ZnTe [P63mc] | AM05 | volume per atom: 28 Å^3/atom [lab value: ZnTe (F-43m): volume = 28.22 Å³/atom (diffraction)]
orthorhombic Mg₂Pt₄B [Cmmm] | HSE03 (remark: doubtful: differences from other cells or methods may come from unequal k-meshes, smearings or other settings) | average DOS within approximately ±0.2 eV of the Fermi level: 0.236 states/eV per atom